Simulation summary

HSE12s run on MgZnRh2N2 (No. 123) finished: bulk modulus B = 173 GPa
DFT-PBEsol run on Ra2ZrSnO6 (No. 225), +2% (001) biaxial strain, out-of-plane dimension fixed finished: calculated band gap Eg = 3.37 eV
vdW-DF-C09 run on Ga4TeSeS2 (No. 8), -1% isotropic strain within the (100) plane finished: atomic volume = 24.4 A^3/atom
DFT-r2SCAN run on Ba2Zn2Sb2O (P63/mmc) finished: enthalpy of formation = -1.33 eV atom⁻¹
PET-OMAD-S (machine-learned potential) run on TiCu2Al (No. 123) finished: atomic volume = 13.5 A^3/atom; vs observed: TiCu2Al (Fm-3m): volume 13.66 Å³/atom (diffraction)
DFT-r2SCAN run on NaAlPH (No. 186), 7.5 GPa finished: calculated band gap Eg = 2.41 eV
Stillinger-Weber (force field) run on Cd4SSe2Te (No. 160) finished: shear modulus (VRH average) = 28.38 GPa, polycrystalline Young's modulus (Hill) = 71.79 GPa, elastic stiffness coefficient c11 = 88.69 GPa, elastic stiffness coefficient c12 = 31.55 GPa, elastic stiffness coefficient c13 = 30.00 GPa, elastic stiffness coefficient c33 = 97.88 GPa
DFT-PBEsol run on CaSrAgGa (F-43m) finished: Debye temperature from elastic wave velocities = 216.1 K
DFT-r2SCAN run on NiCu2Al (P4/mmm) finished: elastic stiffness coefficient c13 = 135.7 GPa, elastic stiffness coefficient c33 = 225.9 GPa, elastic stiffness coefficient c44 = 101.2 GPa, ν (Hill average) = 0.328
PET-OMAD-S (machine-learned potential) run on α′-Ag3In (remark: without LO-TO splitting) finished: ω_max(Γ) = 157 cm^-1
BEEF-vdW run on YPdHgGe2 (No. 119) finished: atomic volume = 20.7 A^3/atom
DFT-r2SCAN run on MoP (P-6m2), +2.4% shear strain between [11-20] and [0001] finished: average nearest-neighbor distance = 2.428 Å, shortest Mo–X distance (X in the first shell) = 2.428 Å, maximum first-shell bond length around molybdenum = 2.479 Å
vdW-DF-cx run on CuSn2 (Fm-3m) (remark: doubtful) finished: mean density of states in a window of roughly ±0.2 eV centred on EF = 0.505 states/eV per atom, average electron speed at the Fermi level = 10.76 10⁵ m/s
DFT-r2SCAN run on SnSi3 (P-3m1) finished: lowest zone-center optical phonon frequency (negative if imaginary) = 50.82 cm^-1, isotropic average of the lattice thermal conductivity tensor at 300 K = 52.68 W/mK, κL (⊥ c, 300 K) = 61.55 W/mK, c-axis lattice thermal conductivity at 300 K = 34.95 W/mK, Tr(κL)/3 at 300 K with zero isotopic mass variance = 59.58 W/mK
DFT-HSE06 run on Nb4InAlC2 (No. 187) finished: calculated band gap Eg = 0.00 eV
DFT-r2SCAN run on Ga2AlPAs2 (No. 119), +0.8% isotropic strain within the (001) plane (remark: without LO-TO splitting) finished: ω_max(Γ) = 391 cm^-1